[r²SCAN+SOC] V7Ru [Im-3m], neutral vacancy on the vanadium sublattice (v_V) (next to 8 V), supercell of 32 atoms, under ruthenium-rich conditions (remark: doubtful: it includes the strain energy of another functional's geometry): defect formation energy = 2.42 eV
[HSE06 hybrid DFT] BaPt2CuGa4(10-10) surface [R-3m], 3.7 Å thick film (remark: doubtful: it includes the strain energy of another functional's geometry): surface energy σ = 0.99 J/m²
[r2SCAN meta-GGA] In5Al2As7 [I-4m2]: a = 4.229 Å, length of lattice vector c = 41.87 Å
[TM] TiMoCo3Pt3 [P-4m2]: density of states N(E) averaged over approximately EF ± 0.4 eV = 0.804 states/eV per atom, spin polarisation in the vicinity of the Fermi level = -30.95 %, maximum local spin moment = 1.629 μB
[optB88-vdW] Hf6GaP2(10-10) surface [P-62m], 6.2 Å thick film: density of states N(E) averaged over approximately EF ± 0.2 eV = 1.341 states/eV per atom
[r²SCAN+D3(BJ)] LaBrI2 [Cmcm], sheet, 1 layer: cleavage energy Ecl = 0.21 J/m²
[r2SCAN meta-GGA] ScAgGe [P-62m]: a = 6.888 Å, length of lattice vector c = 4.030 Å, mass per unit volume = 6.782 g/cm³, average nearest-neighbor distance ⟨dNN⟩ = 2.704 Å, shortest interatomic distance d_min = 2.613 Å [experiment: a = 6.865 Å (Guinier powder X-ray diffraction)]
[EAM (force field)] Pt4PdAu [P4/mmm]: bulk modulus K = 235 GPa
[r²SCAN+SOC] LuPo(110) surface [Fm-3m], 10.9 Å thick film: electron work function = 3.32 eV
[HSE06 hybrid DFT] Hf2ZrTiN2 [Amm2], neutral Hf vacancy, 24-atom cell, from the pure elements (remark: doubtful: it includes the strain energy of another functional's geometry): defect formation energy = 4.02 eV
[HSE06 hybrid DFT] Nb6PtGa [I4/mmm]: density of states N(E) averaged over approximately EF ± 0.2 eV = 0.670 states/eV per atom
[mBEEF] Sn3Pt2S10 [C2/m], sheet, 1 layer: theoretical energy band gap = 2.15 eV